DFT results

lanthanum platinum oxide La2Pt2O7 (space group No. 227), (111) face by r²SCAN (remark: may be polar) → surface energy 1.31 J/m²
ZrSiO4 (space group No. 141) by HSE06 → V/N 10.9 Å³/atom [expt.: volume = 10.94 Å³/atom (diffraction)]
Bi(N3)3 (space group P-1) by r2SCAN+rVV10 → incompressibility 26 GPa
rubidium potassium gadolinium iodide Rb2KGdI6 (space group No. 5), (20-1) face by r2SCAN+rVV10 (remark: perhaps lowered by a distortion) → surface energy 0.21 J/m²